PET-OMat-S+D3(BJ) (machine-learned potential) predicts that CaPb2I6 [No. 156] has a mean atomic volume of 41 A^3/atom.
PBEsol gives NiCoAlNb [No. 47] a mean atomic volume of 13 A^3/atom.
PET-OMAD-S (machine-learned potential) gives HfTi2CN2 [No. 71] (at 8 GPa) a mean atomic volume of 10 A^3/atom.
Experiment gives AlAs (F-43m) a volume of 22.67 Å³/atom (diffraction). LDA gives WZ aluminium arsenide a mean atomic volume of 22 A^3/atom.
PBE gives cadmium metastannate [No. 12] (-2.4% uniaxial strain along [010]) a mean atomic volume of 14 A^3/atom.
PET-OMat-S (machine-learned potential) predicts that Ce2SnPbO6 [R3] has a mean atomic volume of 18 A^3/atom.
As measured, Sn (Fd-3m) has a volume of 34.19 Å³/atom (diffraction). PET-OMAD-S (machine-learned potential) gives alpha-Sn [Fd-3m] a mean atomic volume of 35 A^3/atom.
PBEsol predicts that Mg2TiSiO6 [R-3] (R-3 order with 100% unlike pairs) has a mean atomic volume of 10 A^3/atom.
rigid-ion Morse (force field) predicts that SnTiBa2O6 [No. 123] has a mean atomic volume of 13 A^3/atom.
As measured, C (Fd-3m) has a volume of 5.67 Å³/atom (diffraction). PBE predicts that 4H-carbon has a mean atomic volume of 6 A^3/atom.
Measurements on PbS (Fm-3m) find a volume of 26.06 Å³/atom (250 K, diffraction). PBEsol predicts that galena (lead sulphide) has a mean atomic volume of 26 A^3/atom.
PBE gives Pt2O [No. 164] a mean atomic volume of 14 A^3/atom.
In the lab, unstrained ZnS (F-43m) shows a volume of 19.84 Å³/atom (diffraction). PBE gives zinc-blende ZnS [No. 216] (-0.8% uniaxial strain along [001]) a mean atomic volume of 20 A^3/atom.
PBE+U gives double perovskite RuGdSr2O6 a mean atomic volume of 14 A^3/atom.
PBE predicts that ordered MgSn0.5Si0.5O3 [No. 146] has a mean atomic volume of 10 A^3/atom.
PBEsol predicts that CdY2Se4 [No. 156] (at 1.5 GPa) has a mean atomic volume of 32 A^3/atom.